Simulation summary

Task: estimate the MACE-MPA-0 (machine-learned potential) result for ordered PbS0.8Se0.2(11-20) surface in R-3m (thickness t = 6.3 Å).
Answer: surface formation energy 0.44 J m-2

Q: What does PBE give for MgNi2AgGe2 in Pmn21?
A: The volume is 15.3 A^3/atom.

Task: estimate the PBE result for TiVSi4(001) surface in P2/c (thickness t = 8.1 Å).
Answer: surface formation energy 2.29 J m-2

Q: What does HSEsol give for V_Si (q = 0) (site 1 of 2) in YSi2TaO8 in I-4m2 (supercell of 36 atoms)?
A: The calculated largest gap near EF is 3.636 eV and the calculated HOMO-LUMO gap is 3.636 eV.

Q: What does PBE+D3(BJ) give for a neutral N interstitial in Ta3NbS8 in Pmm2 (24-atom cell, from the pure elements)?
A: The formation energy is 1.22 eV.

Task: estimate the PBE result for Pd3B(001) surface in Pnma (thickness t = 9.7 Å) (remark: doubtful: it includes the strain energy of another functional's geometry).
Answer: surface formation energy 1.44 J m-2

Q: What does MACE-MPA-0 (machine-learned potential) give for Cd substituting for In in Cu2InScO4 in P2/m (1 in 4)?
A: The substitutional energy is 1.20 eV.

Task: estimate the MS2 result for Cs2TaCl6 in I4/mmm.
Answer: calculated Eg 0.00 eV

Q: What does PBEsol give for V_N (q = 0) (next to 2 Ge and 1 Si) in ordered Ge1.5Si1.5N4 in P-6 (supercell of 28 atoms)?
A: The calculated largest gap near EF is 1.048 eV and the calculated HOMO-LUMO gap is 0.000 eV.

Task: estimate the WC result for HfGe2 (hafnium digermanide) in Cmcm.
Answer: N(E) within ~0.4 eV of EF 0.278 states/eV per atom

Task: estimate the PBE result for a (10-10) film of TaN (tantalum nitride) (thickness ≈ 8 Å, Mo substituted for the outermost Ta).
Answer: magnetic moment per atom 0.09 μB per atom

Task: estimate the PBEsol result for Zn_In in InAl3AsSb3 in R3m (1 out of 4).
Answer: calculated HOMO-LUMO gap 0.000 eV

Task: estimate the Stillinger-Weber (force field) result for Cd2HgSeTe2 in P3m1.
Answer: incompressibility 46 GPa

Q: What does PBEsol give for Pt_Pd in MnFePdSi in F-43m (dopant: Pt, 25%)?
A: The N(E) within ~0.4 eV of EF is 0.478 states/eV per atom, the spin polarisation near the Fermi level is 44.93 %, the total magnetization of the cell is 19.83 μ_B and the largest atomic spin magnetic moment is 3.110 μ_B.

Task: estimate the PET-OMAD-S (machine-learned potential) result for InGa2Al2As5 in Imm2.
Answer: formation energy -0.33 eV per atom

Experimentally, MgZn2O3 (alloy, P63mc) has a band gap of 3.99 eV (film, optical transmission).
Task: estimate the r2SCAN result for N_O (site 3 of 6) in MgZn2O3 in P3m1 (dopant: N, 16.7%).
Answer: calculated largest gap near EF 0.357 eV and calculated HOMO-LUMO gap 0.000 eV

Task: estimate the PBEsol result for Co_Si (next to 4 Sn) in Si3GeSn2 in Imm2 (1 out of 15) (remark: doubtful: the moment doesn't fit the electron count, so bands are partly filled on this k-mesh).
Answer: total magnetization of the cell 0.749 μ_B and largest atomic spin magnetic moment 0.577 μ_B

Q: What does PBE give for V_Ta (q = 0) (site 2 of 2) in ordered Ta0.75Nb0.25C in I4/mmm (32-atom simulation cell, with respect to the elemental phases) (remark: doubtful: it includes the strain energy of another functional's geometry)?
A: The formation energy is 4.28 eV.

Task: estimate the HSE06 result for rock-salt cesium chloride(110) surface (thickness t = 14.6 Å).
Answer: electron affinity (EA) 1.02 eV

Q: What does PBEsol give for a neutral H interstitial in HfZrCN in R3m (28-atom cell)?
A: The max. displacement of host atoms is 0.095 Å.

Task: estimate the PBEsol result for ZnNi3O4 in R-3m.
Answer: calculated largest gap near EF 0.717 eV and calculated HOMO-LUMO gap 0.717 eV

Task: estimate the optB88-vdW result for Cl_Se (site 1 of 6) in ordered PtS0.5Se1.5 in P3m1 (1 out of 18).
Answer: N(E) within ~0.4 eV of EF 0.264 states/eV per atom

Q: What does PET-OMat-S (machine-learned potential) give for TiIrSi2 in P21/m?
A: The formation energy is -0.61 eV per atom.

Task: estimate the r2SCAN result for a (111) slab of LaB6 (lanthanum hexaboride) in Pm-3m (thickness t = 4.8 Å).
Answer: valence band maximum below the vacuum level 4.13 eV

Task: estimate the r2SCAN result for Ba2PtAuAs2 in P-6m2 (remark: doubtful: it includes the strain energy of another functional's geometry).
Answer: formation energy -1.11 eV per atom

Task: estimate the r2SCAN result for NbW3S5Se3 in Cm (remark: doubtful).
Answer: N(E) within ~0.4 eV of EF 0.254 states/eV per atom

Q: What does PBEsol give for PdTe (palladium monotelluride) in P42/m?
A: The N(E) within ~0.4 eV of EF is 0.299 states/eV per atom.

Task: estimate the PBE result for a (100) slab of BaCO3 (barium carbonate) in C2/m (thickness t = 13.5 Å).
Answer: valence band maximum below the vacuum level 5.29 eV

Q: What does PBE+D3(BJ) give for V_Se (q = 0) (next to 3 Ta) in TaMoSe4 in P-6m2 (24-atom simulation cell, with respect to the elemental phases)?
A: The formation energy is 2.92 eV.

Q: What does HSE06@PBE give for InGaAlP3 in Cm?
A: The calculated minimum direct energy gap is 2.411 eV.

Task: estimate the LDA result for the (110) surface of CaB6 in Pm-3m (14.6 Å film) (remark: doubtful: it includes the strain energy of another functional's geometry).
Answer: surface formation energy 3.22 J m-2

Task: estimate the PBEsol result for Ga_Zn in Cu2ZnO4 in Fddd (1 out of 4).
Answer: cell length a 7.661 Å, cell parameter along the b axis 7.685 Å, cell parameter along the c axis 10.34 Å, average nearest-neighbor distance at the 4-coordinate dopant site 1.872 Å and ΔV_atom/V_atom -0.214 %